When the W_Ta⁰ defect in Ta₂W₃C₅ [No. 187] (40-site supercell, all Δμ = 0 relative to the elemental phases) is calculated with PBEsol, the ΔE_f is -0.03 eV.
When the B_Si defect (site 5 of 5) in ordered Sn₀.₅Si₂.₅N₄ [No. 6] (substituted fraction x = 1/10) is calculated with PBEsol (remark: doubtful: the moment doesn't fit the electron count, so bands are partly filled on this k-mesh), the total spin moment per cell is 0.686 Bohr magnetons and the largest atomic spin magnetic moment is 0.137 Bohr magnetons.
When the (0001) surface of TiAl [R-3m] (9.1 Å film) is calculated with HSE06, the work function φ is 4.35 eV.
We ran HSE06 on Sc₂CoRuC₄ [No. 115] and found that its volume is 10.7 Å³/atom.
We ran HSE06 on InCu₃O₂ (110) [No. 64] (4.6 Å slab) and found that its calculated band gap is 1.98 eV.
We ran r²SCAN on TiNbMo₂ (110) [No. 225] (6.7 Å slab) and found that its mean nearest-neighbor separation is 2.729 angstrom, its z_max − z_min of the slab's atomic positions is 4.479 angstrom and its minimum atomic pair distance r_min is 2.699 angstrom.
We ran rev-vdW-DF2 on the Gaᵢ⁰ defect in Mg₃Y₃Au₂Ga [No. 189] (supercell size: 27 atoms) and found that its density of states within about 0.4 eV of the Fermi energy is 0.553 states/eV per atom.
We ran r²SCAN on La₂PtSe (112̄0) [No. 194] (4.1 Å slab) and found that its surface energy is 0.89 J/m².
When Cu substituting for Ni (site 1 of 5) in MoMnNi14 [P4/mmm] (1 in 28) is calculated with r²SCAN, the density of states within about 0.4 eV of the Fermi energy is 0.986 states/eV per atom, the degree of spin polarisation around E_F is -47.60 %, the total spin moment per cell is 21.54 Bohr magnetons and the largest atomic spin magnetic moment is 3.752 Bohr magnetons.
When HfZr₂Pd₄As₄ [No. 1] is calculated with r²SCAN, the lattice parameter a is 3.914 angstrom, the unit-cell parameter b is 6.629 angstrom and the cell length c is 7.696 angstrom.
When Te substituting for S (site 6 of 6) in Cd4Hg3S6Se [P1] (1 in 12) is calculated with r²SCAN, the lattice parameter a is 4.234 angstrom, the unit-cell parameter b is 9.437 angstrom, the cell length c is 10.36 angstrom, the doped-site bond distance d_avg, averaged over the 4 nearest neighbours is 2.786 angstrom and the volumetric strain based on volume per atom is 2.342 %.
We ran mBEEF on Mg₂LaPt (010) [No. 63] (10.3 Å slab) (remark: doubtful: it includes the strain energy of another functional's geometry) and found that its surface energy is 0.83 J/m².
We ran PET-MAD-S 1.6 (machine-learned potential) on CaIn₂ (112̄0) [No. 194] (7.3 Å slab) (remark: doubtful: the cells may differ in a second way, such as a distortion that only some of them made, so their differences needn't come from the stated change) and found that its surface energy is 0.81 J/m².
We ran HSE06 on Sc₃Hf₂ZrRu₃Ir₃ [No. 44] and found that its density of states within about 0.4 eV of the Fermi energy is 0.174 states/eV per atom and its enthalpy of mixing ΔH_mix from the F4̄3m end members ScZrRuIr and ScHfRuIr is 0.545 meV/atom.
We ran r²SCAN on ordered Mg₀.₄Cd₀.₆S₀.₈Te₀.₂ (112̄0) [No. 160] (8.3 Å slab) and found that its calculated smallest valence-to-conduction band gap at the same k-point is 2.100 eV.
When Au substituting for Al (next to 6 Al and 8 Ru) in Ru2Al3 [I4/mmm] (1 in 15) is calculated with HSE06, the density of states within about 0.4 eV of the Fermi energy is 0.188 states/eV per atom.
When high-pressure clinoenstatite (MgSiO3) [C2/c] is calculated with HSE06, the calculated largest energy gap near the Fermi level is 6.640 eV and the calculated energy gap between occupied and unoccupied states is 6.640 eV. Experiment gives MgSiO3 (enstatite, Pbca) a band gap of 8.8 eV (300 K, normal-incidence specular reflectance).
When Ba₅AgZn₄ (101) [No. 123] (11.8 Å slab) is calculated with HSE06, the calculated band gap is 0.00 eV.
When the Va_Hf⁰ defect in HfTaS₂Te₂ [No. 156] (supercell size: 24 atoms) is calculated with r2SCAN+D3(BJ), the greatest distance moved by any host atom is 0.258 angstrom.
When the Pd_Si defect in barium silicide (BaSi₂) [No. 212] (substituted fraction x = 1/16) is calculated with HSE06, the calculated largest energy gap near the Fermi level is 0.271 eV and the calculated energy gap between occupied and unoccupied states is 0.000 eV. In the lab, undoped BaSi2 (Pnma) shows a band gap of 1.24 eV (diffuse reflectance).
When V₃Cr₃W₂ [No. 5] is calculated with r²SCAN, the volume is 13.2 Å³/atom.
We ran HISS on Ta₅Mo (010) [No. 65] (13.8 Å slab) and found that its density of states within about 0.2 eV of the Fermi energy is 0.987 states/eV per atom.
When the (110) surface of Zr2FePd [P4/mmm] (9.0 Å film) is calculated with v2-sregTM, the density of states within about 0.2 eV of the Fermi energy is 0.818 states/eV per atom, the degree of spin polarisation around E_F is 11.20 % and the largest atomic spin magnetic moment is 1.447 Bohr magnetons.
When BaCoF₆ (112̄0) [No. 166] (10.9 Å slab) is calculated with PBEsol (remark: doubtful), the work function φ is 7.46 eV.